Simulation summary

HSEsol run on AlNaS₂ [I4/mcm] finished: atomic volume = 19 Å³/atom
r2SCAN run on Re₅WB₂ [Amm2] finished: atomic volume = 12 Å³/atom
PBE+D3 run on C2NS2Cl3 [P-1] finished: enthalpy of formation = 0.0 eV/atom
HSE06 run on half-Heusler LiMgSb [F-43m] finished: magnetic moment per atom = 0.0 μ_B/atom
r²SCAN+rVV10 run on Al₃LuSe₆ [P3̄1c] finished: calculated energy band gap = 3.4 eV
r²SCAN+U run on stibivanite (VSb₂O₅) [C2/c] finished: atomic volume = 15 Å³/atom; vs measured: volume 14.76 Å³/atom (diffraction)
r²SCAN0 run on NaPF₆ [R3̄] finished: enthalpy of formation = -3.1 eV/atom
PBE run on FeYO₄ [I4₁/amd] finished: mass per unit volume = 4.29 g/cm³, formation energy with respect to competing phases = 3 meV atom⁻¹, cohesive energy = 5.72 eV/atom
r²SCAN+rVV10 run on CsNbOBr4 [C2] finished: atomic volume = 29 Å³/atom
r²SCAN+U run on Na2MnF5 [C2/c] finished: maximum on-site magnetic moment = 3.29 Bohr magnetons, magnetization = 0.00 T, ferromagnetic stabilization energy relative to the lowest competing magnetic order = -13 meV per magnetic atom
the RPA on the volume (on PBEsol's orbitals) run on ZnMgRb₂F₆ [P4/mmm] finished: RPA equilibrium volume = 13.67 Å³/atom
r²SCAN+U run on Fe2O(AsO4) [C2/c] finished: largest altermagnetic splitting between spin-up and spin-down bands = 0.42 eV, average AM spin splitting = 0.089 eV, altermagnetic (AM) stabilisation energy ΔE = min(E_non-AM) − min(E_AM) = 19.2 meV per magnetic atom